First-principles data

Na2UO3 (space group C2/m) / GGA-PBEsol / largest on-site spin moment 1.561 μB
FeIn4 (space group Im-3m) / PBEsol+SOC / theoretical VBM–CBM gap 0.00 eV
C9H11ClN2O (space group P-1), under an applied pressure of 1.5 GPa / SCAN+rVV10 (remark: doubtful: the cell may not be fully relaxed) / conduction-band effective mass 4.74 m₀
BiIn2TiTe6 (space group Cm) / rev-vdW-DF2 / formation energy -0.32 eV per atom
trirutile Ta2VO6, (100)-plane biaxial strain: +2% / mBEEF (remark: not the ground state) / volume per atom 11.7 Å³/atom [experiment: unstrained Ta2VO6 (P42/mnm): volume = 11.05 Å³/atom (diffraction)]
NaCl3 (space group R-3m), ε_[1-100] = +1%, uniaxial / GGA-PBEsol / conduction-band effective mass 0.73 m₀
Ga4AlInN6 (space group R3), (11-20)-plane biaxial strain: +1% / HSE / theoretical VBM–CBM gap 2.89 eV
WMo (space group Cmm2), (001)-plane biaxial strain: +3% / r²SCAN / a 3.256 Å / cell length b 4.615 Å / c-axis lattice parameter 17.44 Å / density 14.18 g/cm³ / mean nearest-neighbour distance 2.719 Å / minimum first-shell coordination distance d_min of W 2.716 Å
Sn3O4 (space group P21/c) / r²SCAN+rVV10 / bulk modulus B 42 GPa
CrMnAs2 (space group Pmn21), (100)-plane biaxial strain: +0.5% / r²SCAN / density of states within about 0.2 eV of the Fermi energy 0.583 states/eV per atom / electron spin polarization in an energy window around EF -23.57 % / largest on-site spin moment 2.583 μB
Ru2Co3Si10 (space group R-3m), under an applied pressure of 2.5 GPa / AM05 / density of states within about 0.4 eV of the Fermi energy 0.352 states/eV per atom
LaSb (space group P63/mmc) / r²SCAN / volume per atom 36.5 Å³/atom [experiment: LaSb (Fm-3m): volume = 33.93 Å³/atom (diffraction)]
MnAu4Zn3 (space group I4/mmm) / GGA-PBEsol / volume per atom 15.4 Å³/atom
CaIrFeP2 (space group I-4m2) / TM / volume per atom 14.7 Å³/atom
TaAlCo3Cu (space group R3m) / PBEsol+DMFT / largest lasting magnetic moment of any d shell in the paramagnetic regime 0.355 μB / maximum equal-time d-shell moment 1.467 μB / quasiparticle mass enhancement 1.544
GaB4As3P2 (space group R3m) / PET-OMat-S (machine-learned potential) / volume per atom 14.6 Å³/atom
AgC2N3 (space group Pnma), under an applied pressure of 6 GPa / rMGGAC / theoretical minimum direct band gap 3.655 eV
Bi (space group I4/mmm) / rVV10 (remark: doubtful) / theoretical VBM–CBM gap 0.00 eV [experiment: Bi (phase not stated): band gap = 0.8 eV (monolayer, planar honeycomb bonded to SiC(0001), topologically nontrivial gap)]
SrPb4Se4S (space group Immm), (100) biaxial strain, ε∥ = -3%, ε⊥ = 0 / PET-MAD-S 1.6 (machine-learned potential) / elastic strain energy 20.63 meV per atom / mean biaxial stress (tension positive) -4.067 GPa
C26H12Br4FeO2S12 (space group C2/c), +2% biaxial strain in the (001) plane / r²SCAN+D3(BJ) / longest center-to-vertex distance in the H coordination polyhedron 1.083 Å
TaCo5Al4 (space group P4/mmm) / OFR2 / density of states within about 0.2 eV of the Fermi energy 0.383 states/eV per atom
Ge3Si6C5 (space group R3m), at 1 GPa / v2-sregTM / density of states within about 0.4 eV of the Fermi energy 0.295 states/eV per atom
SbS (space group P63mc) / rVV10 / relative energy vs. the P-3m1 polymorph 404.7 meV per atom
Hf3VS8 (space group R-3m) / DFT-LDA (remark: doubtful: it includes the strain energy of another functional's geometry) / formation energy -1.46 eV per atom
MnRhPd6 (space group P4/mmm) / SevenNet-l3i5 (machine-learned potential) / C44 91.98 GPa / highest zone-center phonon frequency of the computed cell 207.3 1/cm / isotropic Poisson ratio (VRH) 0.334 / longitudinal sound velocity vl (polycrystalline) 4.658 km/s / transverse elastic wave velocity in the polycrystal 2.328 km/s / elastic Debye temperature θD 314.9 K
Ru7Ni3 (space group C2/m) / GGA-PBEsol / theoretical VBM–CBM gap 0.00 eV
Hf3Ti3CoSeS (space group P-6), (0001)-plane biaxial strain: -1.6% / GGA-PBEsol (remark: doubtful) / elastic strain energy 6.250 meV per atom
Cu2MnSn (space group Fm-3m), ++−− spin pattern / GGA-PBEsol / net spin moment 0.00 μ_B/atom [experiment: Cu2MnSn (Fm-3m): saturation moment per atom = 1.02 μB]
ReFe6Ge6 (space group P6/mmm) / PET-OMat-S (machine-learned potential) / Voigt–Reuss–Hill shear modulus 69.25 GPa / E_Hill 173.9 GPa / C11 223.6 GPa / C12 113.9 GPa / C13 39.06 GPa / C33 240.5 GPa
InSnCu2 (space group P-3m1), P-3m1 order with 75% unlike pairs / DFT-LDA / density of states within about 0.4 eV of the Fermi energy 0.329 states/eV per atom / energy relative to the P-3m1 ordering with 50% unlike pairs -1.521 meV per atom
ScInTe2 (space group R-3m) / vdW-DF (remark: doubtful: so small a gap may close between the k-points) / theoretical VBM–CBM gap 0.09 eV
PdPtFeTe6 (space group P312) / HSE / net spin moment 0.00 μ_B/atom